Calculated properties

| compound | symmetry | system | experiment | theory | volume per atom [A^3/atom] |
|---|---|---|---|---|---|
| CdPt5P | P4/mmm | - | - | PET-OMat-S (machine-learned potential) | 16.1 |
| La3AlC | Pm-3m | - | - | optB88-vdW | 28.5 |
| In3Ga3Sb2P4 | Cm | - | - | PET-OMat-S+D3(BJ) (machine-learned potential) | 25.4 |
| Hf4CN3 | Amm2 | - | - | PBEsol | 12.0 |
| PbAt2 | P6_3mc | +1.2% [11-20] uniaxial strain | - | r2SCAN+rVV10 | 44.8 |
| TiV2Ru | Immm | - | - | HSE06 | 13.7 |
| BaCaZn | P4/nmm | - | - | HSEsol+SOC | 35.7 |
| Al2PSb | R3m | - | - | PBEsol | 24.5 |
| Sc2SeP | P6_3/mmc | - | - | r2SCAN-L | 19.6 |
| Nb2Pd | Fmmm | +0.5% biaxial strain parallel to (100) | - | PBEsol | 16.4 |
| MgAl2GeN4 | I-42m | -1.5% biaxial strain in the (100) plane | - | SevenNet-0 (machine-learned potential) | 11.2 |
| CaSnO3 | Cmcm | -2% [100] uniaxial strain | unstrained CaSnO3 (Pm-3m): volume = 10.97 Å³/atom (diffraction) | rigid-ion Morse (force field) | 12.0 |
| RbLiZnS2 | C2/c | - | - | mBEEF | 22.6 |
| HgB2C8N8 | P-3m1 | +3% biaxial strain in the (0001) plane | - | r2SCAN+D3(BJ) | 17.2 |
| Cd2ZnS3 | P63mc | - | - | Stillinger-Weber (force field) | 23.0 |
| Rh7Ga | Fm-3m | - | - | r2SCAN | 13.7 |
| NaSnBr3 | Cmc2_1 | +0.5% biaxial strain parallel to (010) | - | rVV10 | 32.3 |
| Rb2PdS2 | Immm | - | - | r2SCAN | 26.5 |
| CuPtAl2 | Cmmm | - | - | HSEsol | 13.5 |
| InGaAlSbP4 | Pm | - | - | GFN1-xTB (tight binding) | 22.1 |
| AsOCl | P4/nmm | - | - | BLYP+D3 | 17.1 |
| TaWCN | Pmm2 | - | - | r2SCAN+SOC | 10.6 |
| Mo3CP2 | R32 | - | - | PET-OMAD-S (machine-learned potential) | 12.8 |
| BaSr3SbBr5 | Imm2 | - | - | r2SCAN | 37.7 |
| SnPbS4 | P21/c | - | - | r2SCAN | 26.9 |
| CsAgPo | P4/nmm | +3% biaxial strain in the (001) plane | - | LDA | 36.6 |
| Au3SnBiSb | Cmcm | - | - | LDA | 22.9 |
| Ag2CuSbSe4 | I-42m | - | - | r2SCAN | 25.8 |
| MgPd4Zn2Ga | P4/mmm | - | - | r2SCAN+SOC | 14.4 |
| Na2ZnSiS2Se2 | Fmm2 | -1.2% biaxial strain in the (010) plane | - | LDA | 22.7 |
| LiHg2BSe4 | I-4 | -1.5% biaxial strain parallel to (001) | - | optB88-vdW | 23.7 |
| CsRbS2 | Imm2 | - | - | PBEsol | 38.7 |